Zr3Si3N8 in R3 (-1.5% (0001) biaxial strain) was studied in DFT (PBE), where its calculated band gap equals 2.57 eV.

MoTiB2 in I41md was studied in DFT (PBE), where its density equals 6.641 g cm⁻³, its ⟨d_NN⟩ equals 2.093 Å, its a equals 3.126 Å, its c equals 16.93 Å and its mean distance between the titanium site and the 7 closest atoms equals 2.362 Å.

Within DFT (PBEsol), Ti2Si3C5 in P3m1 (-0.5% uniaxial strain along [0001]) (remark: doubtful) is found to have an orientationally averaged electronic relative permittivity ε_r,∞ of 11.73 and a mean long-wavelength refractive index of 3.425.

Within revPBE, AuCu2 in P-3m1 (uniaxial strain ∥ [0001]: -1%) is found to have a calculated band gap of 0.00 eV.

Within PBE+D3(BJ), ReWS3Se in P3m1 is found to have an enthalpy of formation of -0.61 eV atom⁻¹.

Cu2SnGeO6 in R3 was studied in MACE-MPA-0 (machine-learned potential), where its lowest zone-centre optic mode frequency (negative when imaginary) equals 92.33 cm⁻¹.

NbTi3Si4 in Pmmm was studied in DFT (PBEsol), where its density of electronic states g(E) within roughly 0.2 eV on either side of the Fermi level equals 0.603 states/eV per atom.

NbBi2O6 in Pbca (at 20 GPa) was studied in r²SCAN+D3(BJ)-ATM+SOC, where its density of electronic states g(E) within roughly 0.4 eV on either side of the Fermi level equals 0.331 states/eV per atom.

Within DFT (PBE), Al2InGa3N6 in P31m is found to have a CBM effective mass of 0.21 m_e.

A sheet of WSe2 was studied in DFT (PBE), where its ionization potential equals 5.10 eV.

Within DFT (PBEsol), YHfZr3AlN2 in P3m1 (at 5 GPa) is found to have an a of 3.198 Å, a c of 15.13 Å, a density of 7.386 g cm⁻³, a ⟨d_NN⟩ of 2.434 Å, a shortest N nearest-neighbour distance of 2.199 Å and a longest center-to-vertex distance in the N coordination polyhedron of 2.259 Å.

TaMo3Se8 in P-6m2 (+1.6% (0001) biaxial strain) was studied in DFT-LDA (remark: doubtful), where its density of electronic states g(E) within roughly 0.4 eV on either side of the Fermi level equals 0.199 states/eV per atom.

TiBiCo2O6 in R3 was studied in DFT (PBEsol), where its maximum site-projected spin moment equals 2.326 Bohr magnetons.

Within DFT (PBEsol), AgInBr2 in P-3m1 is found to have a calculated band gap of 1.24 eV.

In the lab, Al (Fm-3m) shows a Poisson's ratio of 0.33 (>99.5% pure), a longitudinal speed of sound of 6.26 km/s (polycrystal, 293 K) and a transverse speed of sound of 3133 m/s. In the lab, Al (phase not stated) shows a Debye temperature of 428 K (low temperature limit). Within EAM (force field), hcp aluminum in P63/mmc is found to have a stiffness matrix element C44 of 13.43 GPa, a Poisson's ratio ν_H in the Hill approximation of 0.359, a polycrystalline P-wave velocity of 6.233 km/s, a polycrystalline shear wave velocity of 2.922 km/s and a Debye temperature Θ_D from the average sound velocity of 380.4 K.

Experimentally, Ag3AsO4 (P-43n) has a volume of 14.31 Å³/atom (diffraction). Within DFT (PBEsol), silver orthoarsenate in P-43n is found to have a volume per atom of 14.2 Å³/atom.

In2Al3P5 in Imm2 (+2% (100) biaxial strain) was studied in DFT (PBEsol), where its calculated band gap equals 1.07 eV.

Within DFT (PBE), KNaSbNbO6 in F-43m (biaxially strained by +3% in the (110) plane, cell otherwise fixed) (remark: doubtful) is found to have a hole effective mass (harmonic mean over directions) of 1.531 m_e.

Within DFT (PBE), Pb2SnTiO6 in P4mm is found to have a density of 8.124 g cm⁻³, a ⟨d_NN⟩ of 2.065 Å, an a of 5.668 Å, a c of 4.306 Å and a mean distance between the tin site and the 5 closest atoms of 2.072 Å.

Within DFT (PBEsol), hafnium titanate in Pmmm is found to have a volume per atom of 11.4 Å³/atom.

SnSi7Ge8 in Pm (-2% (100) biaxial strain) was studied in DFT (PBEsol), where its E_strain equals 9.056 meV/atom and its ⟨σ_∥⟩ (tension positive) equals -3.216 GPa.

GaAl2As3 in Imm2 (at 3 GPa) was studied in HSE06@PBE, where its calculated band gap equals 2.00 eV.

Within MACE-MPA-0 (machine-learned potential), antiperovskite Ca3PbO (uniaxial ε_[110] = +2%, ε_⊥ = 0) (remark: without LO-TO splitting) is found to have a highest-frequency Γ mode without LO–TO splitting of 251 cm⁻¹.

Within PET-OMAD-S (machine-learned potential), Rb2TlScCl6 in Fm-3m is found to have an enthalpy of formation of -1.87 eV atom⁻¹.